* CaMg2Sb2 (P-3m1), +3% biaxial strain in the (0001) plane, other dimensions held: HSE06@PBE computed band gap 1.16 eV
* Cu2NiPt (#123), in the Cu2NiCo lattice: hybrid DFT (HSE06) computed band gap 0.00 eV
* TiRuCoGa (#216): HISS (remark: doubtful) computed band gap 0.76 eV
* TaV3CN3 (#99), in the TaNb3CN3 lattice: DFT-LDA computed band gap 0.00 eV
* Ca3NbVO8 (#8): DFT (PBEsol) computed band gap 3.54 eV
* chalcopyrite AgInS2 (#122), +2% uniaxial strain parallel to [100]: mTASK computed band gap 1.78 eV [experimental value: unstrained AgInS2 (chalcopyrite, I-42d): band gap 1.9 eV (direct, at unspecified low temperature, electroreflectance)]
* Bi3O4I (#123): hybrid DFT (HSE06) computed band gap 2.13 eV
* GeNi3Si2 (#99): MS2 computed band gap 0.00 eV
* chalcopyrite AgAlSe2, +1% uniaxial strain parallel to [100]: DD-RSH-CAM computed band gap 2.81 eV [experimental value: unstrained AgAlSe2 (I-42d): band gap 2.55 eV]
* IrCu7 (P4/mmm): hybrid DFT (HSE06) computed band gap 0.00 eV
* Mo3SSe3Te2 (#156), in the Zr3SSe3Te2 lattice: DFT (r2SCAN) computed band gap 0.00 eV
* CaBiS2Br (#12), ε_biax = +1% in the (010) plane: RS-DDH+SOC computed band gap 2.59 eV
* SnCdS2 (#164): DFT-LDA (remark: doubtful: the gap is so narrow that the bands may be crossed or inverted) computed band gap 0.07 eV
* Na2HgSiS3Te (Cm), on the lattice of Ag2HgSiS3Te: hybrid DFT (HSE06) computed band gap 1.79 eV
* MoP2 (Cmc21), +1% biaxial strain in the (100) plane: vdW-DF3-opt1 computed band gap 0.00 eV [experimental value: unstrained MoP2 (orthorhombic Cmc21): band gap 0 eV (metallic, no gap)]
* YSc2In3S6 (#12): MN12-SX computed band gap 1.47 eV
* HfZrSnSe6 (#149): DFT-LDA computed band gap 0.00 eV
* wurtzite HgSe (P63mc): SCAN0 computed band gap 0.51 eV [experimental value: HgSe (F-43m): band gap 0.0 eV (zero-gap material)]
* VNbAs2P2 (#8): DFT (PBEsol) computed band gap 0.00 eV
* PtCo2Si2 (#127): DFT (PBEsol) computed band gap 0.00 eV
* elpasolite Cs2KScCl6: r2SCAN0 computed band gap 6.81 eV
* Fe4Pd3Pt (#21): DFT (PBEsol) computed band gap 0.00 eV
* NaSnN (P63mc): TM computed band gap 1.17 eV
* Li2Tl2STe3 (#5): DD-r2SCANH+SOC computed band gap 1.38 eV